## F2 Ni1 O4 (Pca2<sub>1</sub>)
r²SCAN+rVV10 and HSE06 results
remark: signs depend on the cell's orientation
piezoelectric constant e<sub>15</sub>: -0.02 C/m2
piezoelectric constant e<sub>24</sub>: 0.01 C/m2
piezoelectric constant e<sub>31</sub>: 0.01 C/m2
piezoelectric constant e<sub>32</sub>: -0.01 C/m2
piezoelectric constant e<sub>33</sub>: 0.10 C/m2

## CuRuTeO6 (C2/c), at 300 K
r2SCAN results
frequency at which the normalised accumulated lattice thermal conductivity reaches 50%: 65 1/cm
frequency at which the normalised accumulated lattice thermal conductivity reaches 90%: 210 1/cm

## P1 Se1 (C2/m), at 600 K
r²SCAN+rVV10 results
median group velocity of heat-carrying phonons along the direction of lowest thermal conductivity: 0.88 km/s
median phonon scattering time for heat-carrying modes in the direction of poorest heat conduction: 7.2 ps

## C<sub>10</sub>H<sub>16</sub>Li<sub>4</sub>N<sub>2</sub>O<sub>10</sub> (P-1)
r²SCAN+rVV10 and r²SCAN results
frequency of the strongest IR mode: 3302 1/cm
highest infrared intensity among the vibrational modes: 3618 km/mol
summed IR intensity ΣI_IR: 16458 km/mol
maximum polar-mode LO frequency ω<sub>LO</sub>: 3721 1/cm

## B2 CsBr
r²SCAN+rVV10 results
remark: without LO-TO splitting
ω<sub>max</sub>(Γ): 78 1/cm
lab value: highest zone-centre phonon = 76.39 cm⁻¹ (measured phonon dispersion)

## Al5 Ba1 Cu1 Ir1 (Imm2)
r2SCAN results
critical temperature for superconductivity with Coulomb parameter μ* = 0.10: 0.12 K
critical temperature for superconductivity with Coulomb parameter μ* = 0.16: 0.00 K

## MgS (P63mc), at 600 K
r2SCAN results
a-axis lattice thermal conductivity: 14 W/mK
LTC along the b-axis: 14 W/mK
κ<sub>lat</sub> (c axis): 11 W/mK

## Bi2 I1 O4 Tb1 (P4/mmm)
r2SCAN results
electron polaron coupling constant α: 1.23
electron polaron stabilization energy: 51 meV
electron effective mass including polaronic renormalisation: 0.29 m_0
effective longitudinal optical phonon frequency: 41 meV

## Ni(SeO3)2 (P21/c)
r²SCAN+U results
α<sub>h</sub>: 1.50
hole polaron binding energy: 105 meV
m* (hole polaron): 3.6 m_0
effective longitudinal optical phonon frequency: 68 meV

## ZnMnCr2O6 (R3), at 300 K
r²SCAN+U results
phonon frequency below which 50% of the heat is carried for a grain size of 100 nm: 106 1/cm
phonon frequency below which 90% of the heat is carried for a grain size of 100 nm: 279 1/cm

## C4H3AgN2O (P21/c)
r²SCAN+rVV10 results
maximum phonon wavenumber: 3221 1/cm
average phonon frequency: 961 1/cm
Debye characteristic temperature from the first moment of the phonon spectrum: 1843 K
maximum phonon gap width Δω<sub>max</sub>: 1498 1/cm
zero-point vibrational energy: 178.7 meV atom⁻¹
specific heat at constant volume at 298 K: 0.591 J g⁻¹ K⁻¹

## Na1 O4 Si1 Y1 (Pnma)
r2SCAN results
frequency of the strongest IR mode: 800 1/cm
highest infrared intensity among the vibrational modes: 807 km/mol
summed IR intensity ΣI_IR: 4640 km/mol
maximum polar-mode LO frequency ω<sub>LO</sub>: 1060 1/cm